1. rhombohedral Mn$_{2}$ZrTiO$_{6}$ in R3, #146: PBE+U maximum atom-resolved spin moment 4.498 μ_B
2. tetragonal LaYSc$_{2}$O$_{6}$ in P4/mmm, #123: DFT (PBE) calculated energy gap 2.56 eV
3. orthorhombic KEuPd$_{5}$Ag$_{5}$ in Cmm2, #35: r2SCAN meta-GGA ΔE$_{f}$ -0.22 eV atom⁻¹
4. trigonal Cu$_{2}$InAlO$_{4}$ in P$\bar{3}$m1, #164, biaxially strained by +1.6% in the (0001) plane, cell otherwise fixed: DFT (PBEsol) ⟨d$_{NN}$⟩ 1.905 Å, shortest Al–X distance (X in the first shell) 2.012 Å, maximum first-shell bond length around aluminum 2.012 Å
5. tetragonal TiGeO$_{4}$ in P$\bar{4}$2$_{1}$m, #113, in the SnGeO$_{4}$ lattice: HSE06 hybrid DFT calculated energy gap 2.93 eV
6. trigonal AlGa$_{2}$N$_{3}$ in P3m1, #156: PET-OMat-S (machine-learned potential) ΔE$_{f}$ -0.82 eV atom⁻¹
7. orthorhombic InS in Pnnm, #58: DFT (PBEsol) calculated energy gap 0.84 eV [experiment: band gap = 2.11 eV (orthorhombic, single crystal, 10 K, optical absorption)]
8. Ag9InGeBi in P3m1: DFT (PBEsol) DOS within ~0.4 eV of E$_{F}$ 0.330 states/eV per atom
9. TiSiO4 in Pnc2: rigid-ion Morse (force field) (remark: doubtful: it relaxed to a cell whose proportions differ from the given one's by over 8%) K$_{0}$ 174 GPa
10. orthorhombic Li$_{4}$Cl$_{3}$Br in Cmmm, #65: vdW-DF2 ΔE$_{f}$ -2.28 eV atom⁻¹
11. orthorhombic TiMo in Cmmm, #65, under 12 GPa: revTPSS calculated energy gap 0.00 eV
12. zinc-blende AlN, under biaxial strain of +1.6% in the (001) plane: r2SCAN meta-GGA average volume per atom 10.6 Å³ per atom [experiment: unstrained AlN (P63mc): volume = 10.43 Å³/atom (diffraction)]
13. cubic Sn$_{3}$SiC$_{4}$ in P$\bar{4}$3m, #215: MS2 calculated direct gap E$_{g}$,dir 1.834 eV
14. orthorhombic Ta$_{3}$NbC$_{4}$ in Pmmm, #47: PET-MAD-S 1.6 (machine-learned potential) K$_{0}$ 247 GPa
15. rhombohedral LiAsO$_{3}$ in R$\bar{3}$c, #167: MACE-MPA-0 (machine-learned potential) (remark: without LO-TO splitting) highest-frequency Γ mode without LO–TO splitting 805 1/cm
16. rhombohedral Ga$_{4}$Al$_{3}$P$_{3}$As$_{4}$ in R3m, #160: DFT (PBE) hole effective mass (harmonic mean over directions) 0.177 m_0